{"compound": "In2Ga2Se3Te", "space_group": "R3m", "method": "rVV10", "remark": "without LO-TO splitting", "highest phonon wavenumber at q = 0 (without LO–TO splitting) [cm⁻¹]": 267}
{"compound": "ordered Ga0.25Al0.25In0.5Sb", "space_group": "Cm", "method": "DFT (PBEsol)", "remark": "without LO-TO splitting", "highest phonon wavenumber at q = 0 (without LO–TO splitting) [cm⁻¹]": 304}
{"compound": "CoPdAg2In", "space_group": "P3m1", "method": "HSE06 hybrid DFT", "remark": "without LO-TO splitting", "highest phonon wavenumber at q = 0 (without LO–TO splitting) [cm⁻¹]": 212}
{"compound": "thallium calcium rhodium iodide (TlCaRhI6)", "space_group": "P312", "method": "HSE06 hybrid DFT", "remark": "without LO-TO splitting", "highest phonon wavenumber at q = 0 (without LO–TO splitting) [cm⁻¹]": 203}
{"compound": "rock-salt ScP", "method": "r2SCAN meta-GGA", "remark": "without LO-TO splitting", "highest phonon wavenumber at q = 0 (without LO–TO splitting) [cm⁻¹]": 301}
{"compound": "sodium cadmium chloride (Na2CdCl4)", "space_group": "Cmmm", "system": "at the lattice parameters of Na2CdBr4", "method": "DFT (PBEsol)", "remark": "without LO-TO splitting", "highest phonon wavenumber at q = 0 (without LO–TO splitting) [cm⁻¹]": 204}
{"compound": "ScZr2Al intermetallic", "space_group": "P4/mmm", "method": "DFT-LDA", "remark": "without LO-TO splitting", "highest phonon wavenumber at q = 0 (without LO–TO splitting) [cm⁻¹]": 291}
{"compound": "baddeleyite-type TiO2", "system": "shear strain of +3% between the [100] and [010] directions", "observed": "unstrained TiO2 (rutile, P42/mnm): highest zone-centre phonon 826 cm⁻¹ (Raman)", "method": "r2SCAN meta-GGA", "remark": "without LO-TO splitting", "highest phonon wavenumber at q = 0 (without LO–TO splitting) [cm⁻¹]": 800}
{"compound": "CaZnAgIn", "space_group": "F-43m", "method": "HSE06 hybrid DFT", "remark": "without LO-TO splitting", "highest phonon wavenumber at q = 0 (without LO–TO splitting) [cm⁻¹]": 202}
{"compound": "zirconium titanium lead oxide (ZrTiPbO2)", "space_group": "Cmcm", "method": "r2SCAN meta-GGA", "remark": "doubtful; without LO-TO splitting", "highest phonon wavenumber at q = 0 (without LO–TO splitting) [cm⁻¹]": 589}
{"compound": "copper tin sulfide (Cu3Sn2S2)", "space_group": "R-3m", "method": "DFT (PBEsol)", "remark": "without LO-TO splitting", "highest phonon wavenumber at q = 0 (without LO–TO splitting) [cm⁻¹]": 307}
{"compound": "Y2ZnAl intermetallic", "space_group": "P4/mmm", "method": "HSE12s", "remark": "without LO-TO splitting", "highest phonon wavenumber at q = 0 (without LO–TO splitting) [cm⁻¹]": 237}
{"compound": "Ti4CrC4", "space_group": "I4/m", "method": "HSE06 hybrid DFT", "remark": "without LO-TO splitting", "highest phonon wavenumber at q = 0 (without LO–TO splitting) [cm⁻¹]": 730}
{"compound": "indium gallium thallium phosphide (In3Ga2Tl2P7)", "space_group": "R3m", "method": "r2SCAN meta-GGA", "remark": "without LO-TO splitting", "highest phonon wavenumber at q = 0 (without LO–TO splitting) [cm⁻¹]": 365}
{"compound": "Hf2ZrIr6Pt3 intermetallic", "space_group": "C2/m", "system": "(001)-plane biaxial strain: -0.75%", "method": "PET-OMat-S (machine-learned potential)", "remark": "without LO-TO splitting", "highest phonon wavenumber at q = 0 (without LO–TO splitting) [cm⁻¹]": 213}
{"compound": "barium gallium silicide (BaGa2Si2)", "space_group": "P-3m1", "method": "DFT (PBEsol)", "remark": "without LO-TO splitting", "highest phonon wavenumber at q = 0 (without LO–TO splitting) [cm⁻¹]": 311}
{"compound": "copper zinc gallium telluride (CuZn2GaTe4)", "space_group": "I-42m", "system": "(100)-plane biaxial strain: -0.8%", "method": "r2SCAN meta-GGA", "remark": "without LO-TO splitting", "highest phonon wavenumber at q = 0 (without LO–TO splitting) [cm⁻¹]": 202}
{"compound": "rubidium potassium lanthanum chloride (RbK2LaCl6)", "space_group": "R3", "system": "+4.5% uniaxial deformation along [0001], cell otherwise fixed", "method": "r2SCAN meta-GGA", "remark": "without LO-TO splitting", "highest phonon wavenumber at q = 0 (without LO–TO splitting) [cm⁻¹]": 237}
{"compound": "CaCl2-type GeO2", "system": "at a pressure of 4.5 GPa", "observed": "GeO2 (rutile, P42/mnm) at ambient pressure: highest zone-centre phonon 870 cm⁻¹ (single crystal, B2g, Raman)", "method": "DFT-LDA", "remark": "without LO-TO splitting", "highest phonon wavenumber at q = 0 (without LO–TO splitting) [cm⁻¹]": 860}
{"compound": "barium magnesium antimonide (Ba2MgSb2)", "space_group": "Cmc2_1", "method": "r2SCAN meta-GGA", "remark": "without LO-TO splitting", "highest phonon wavenumber at q = 0 (without LO–TO splitting) [cm⁻¹]": 230}
{"compound": "TaAu intermetallic", "space_group": "P4/mmm", "system": "at the lattice parameters of TaPt", "method": "PET-OMat-S (machine-learned potential)", "remark": "without LO-TO splitting", "highest phonon wavenumber at q = 0 (without LO–TO splitting) [cm⁻¹]": 174}
{"compound": "magnesium tin telluride (MgSnTe2)", "space_group": "P3m1", "method": "BEEF-vdW", "remark": "without LO-TO splitting", "highest phonon wavenumber at q = 0 (without LO–TO splitting) [cm⁻¹]": 231}
{"compound": "gold zinc tin sulfide (Au2ZnSnS4)", "space_group": "I-42m", "method": "PET-OMAD-S+D3(BJ) (machine-learned potential)", "remark": "without LO-TO splitting", "highest phonon wavenumber at q = 0 (without LO–TO splitting) [cm⁻¹]": 319}
{"compound": "Mg2SiO4", "space_group": "I-42d", "system": "at a pressure of 3 GPa", "observed": "Mg2SiO4 (Fd-3m) at ambient pressure: highest zone-centre phonon 834 cm⁻¹ (Raman)", "method": "r2SCAN meta-GGA", "remark": "without LO-TO splitting", "highest phonon wavenumber at q = 0 (without LO–TO splitting) [cm⁻¹]": 970}
{"compound": "Zr4RhGa intermetallic", "space_group": "I422", "method": "DFT (PBEsol)", "remark": "without LO-TO splitting", "highest phonon wavenumber at q = 0 (without LO–TO splitting) [cm⁻¹]": 249}
{"compound": "Zr3In intermetallic", "space_group": "Pm-3n", "method": "DFT (PBEsol)", "remark": "without LO-TO splitting", "highest phonon wavenumber at q = 0 (without LO–TO splitting) [cm⁻¹]": 240}
{"compound": "Mg3SnTe4", "space_group": "P4/mmm", "method": "HSE12s", "remark": "without LO-TO splitting", "highest phonon wavenumber at q = 0 (without LO–TO splitting) [cm⁻¹]": 207}
{"compound": "ordered V5In0.5Ga0.5", "space_group": "C2/m", "system": "(100)-plane biaxial strain: -2%", "method": "PET-OMAD-S (machine-learned potential)", "remark": "without LO-TO splitting", "highest phonon wavenumber at q = 0 (without LO–TO splitting) [cm⁻¹]": 322}
{"compound": "PtSnSeS2", "space_group": "C2/m", "method": "r2SCAN+rVV10", "remark": "without LO-TO splitting", "highest phonon wavenumber at q = 0 (without LO–TO splitting) [cm⁻¹]": 379}
{"compound": "Ti3CoRh2 intermetallic", "space_group": "P4/mmm", "method": "DFT (PBEsol)", "remark": "without LO-TO splitting", "highest phonon wavenumber at q = 0 (without LO–TO splitting) [cm⁻¹]": 274}
{"compound": "chalcopyrite GaCuTe2", "space_group": "I-42d", "system": "+3% [100] uniaxial strain", "method": "HISS+SOC", "remark": "without LO-TO splitting", "highest phonon wavenumber at q = 0 (without LO–TO splitting) [cm⁻¹]": 214}
{"compound": "CoB", "space_group": "Pnma", "system": "+0.8% biaxial strain in the (001) plane", "method": "HISS", "remark": "without LO-TO splitting", "highest phonon wavenumber at q = 0 (without LO–TO splitting) [cm⁻¹]": 724}